{"formula": "Cd3Hg3S4Se2", "sg": "P1", "case": "1 + 1 superlattice", "xc": "r2SCAN", "remark": "doubtful: two programs disagree under PBEsol", "volume [Å³/atom]": 26.9}
{"formula": "B19 TiAu", "sg": "Pmma", "xc": "r2SCAN", "remark": "doubtful", "volume [Å³/atom]": 16.9, "measured": "TiAu (Pm-3m): volume = 17.23 Å³/atom (diffraction)"}
{"formula": "wurtzite MgS", "sg": "P63mc", "xc": "r²SCAN+rVV10", "volume [Å³/atom]": 22.5, "measured": "MgS (Fm-3m): volume = 17.61 Å³/atom (diffraction)"}
{"formula": "monoclinic Mg₂ZnAl₂", "sg": "P2/m, monoclinic", "xc": "PET-OMAD-S (machine-learned potential)", "remark": "doubtful", "volume [Å³/atom]": 18.1}
{"formula": "orthorhombic AgSbSe", "sg": "Pnma, orthorhombic", "xc": "PBEsol", "volume [Å³/atom]": 28.5}
{"formula": "orthorhombic TaCu₂Pd", "sg": "Pmmn, orthorhombic", "xc": "PBEsol", "volume [Å³/atom]": 13.7}
{"formula": "tetragonal HfIr", "sg": "P4/mmm, tetragonal", "xc": "r2SCAN", "volume [Å³/atom]": 17.2}
{"formula": "fluorite-type copper dialuminide", "xc": "LDA", "volume [Å³/atom]": 15.2, "measured": "CuAl2 (I4/mcm): volume = 14.96 Å³/atom (diffraction)"}